Simulation summary

DFT-r2SCAN run on rhombohedral bismuth ferrite [R3c], 5 GPa finished: highest spin magnetic moment among all atomic sites = 3.725 μ_B [experiment: BiFeO3 (perovskite, R3c) at ambient pressure: ordered moment = 3.7 μB (for Fe, neutron diffraction)]
WC run on F4FeLi [Cmmm] (remark: not the ground state) finished: highest spin magnetic moment among all atomic sites = 4.128 μ_B
LAK run on CaO2RuSe [P4/mmm], 15 GPa (remark: doubtful) finished: highest spin magnetic moment among all atomic sites = 0.693 μ_B
DFT-r2SCAN run on Ge2O6TlV [C2/c] finished: highest spin magnetic moment among all atomic sites = 1.850 μ_B
BLYP run on CuV2O6 [C2/m] finished: highest spin magnetic moment among all atomic sites = 0.553 μ_B [experiment: CuV2O6 (P-1): ordered moment = 0.72 μB (for Cu, assuming one of two possible magnetic structures, extrapolated to 0 K, by neutron diffraction, on a powder)]
WC run on MgZnV2F10 [C2] finished: highest spin magnetic moment among all atomic sites = 1.473 μ_B
DFT-PBE run on RbMnSb [P4/nmm], +3% biaxial strain in the (001) plane finished: highest spin magnetic moment among all atomic sites = 3.752 μ_B [experiment: unstrained RbMnSb (P4/nmm): ordered moment = 4.22 μB (powder, for Mn, 9.9 K, neutron diffraction)]
DFT-PBEsol run on O3-sodium chromite [R-3m], -3% strain applied along the [1-100] axis (remark: not the ground state) finished: highest spin magnetic moment among all atomic sites = 2.817 μ_B, E_strained − E_unstrained = 7.929 meV per atom, axial stress under uniaxial loading (tensile positive) = -8.140 GPa
PBEsol+U run on Cu2O8SSe [Amm2] finished: highest spin magnetic moment among all atomic sites = 0.743 μ_B
DFT-PBEsol run on FeNiO2 [C2/m], -1.5% strain applied along the [010] axis finished: highest spin magnetic moment among all atomic sites = 3.293 μ_B, E_strained − E_unstrained = 0.706 meV per atom, axial stress under uniaxial loading (tensile positive) = -1.980 GPa
DFT-PBE run on Fe2Ge5Mg5 [Cmcm] finished: highest spin magnetic moment among all atomic sites = 1.820 μ_B
DFT (LDA) run on chromium(III) chloride, isolated sheet, isotropic in-plane strain of -1.5% finished: highest spin magnetic moment among all atomic sites = 2.666 μ_B
DFT-PBE run on MnZn4 [Im-3m] (remark: not the ground state) finished: highest spin magnetic moment among all atomic sites = 2.807 μ_B
PBE+U run on cesium manganese iodide [P63/mmc], under biaxial strain of -3.6% in the (0001) plane finished: highest spin magnetic moment among all atomic sites = 4.566 μ_B [experiment: unstrained CsMnI3 (P63/mmc): ordered moment = 3.7 μB (powder, for Mn, neutron diffraction)]
LAK run on jacobsite (manganese ferrite) finished: highest spin magnetic moment among all atomic sites = 4.017 μ_B [experiment: ordered moment = 4.6 μB (spinel, for Mn, 4.2 K, tetrahedral A-site average, about 81% Mn, rest Fe, neutron diffraction)]
vdW-DF-C09 run on manganese(II) bromide [C2/m], 1.5 GPa finished: highest spin magnetic moment among all atomic sites = 4.394 μ_B [experiment: MnBr2 (trigonal, P-3m1) at ambient pressure: ordered moment = 5 μB (for Mn, 1.35 K)]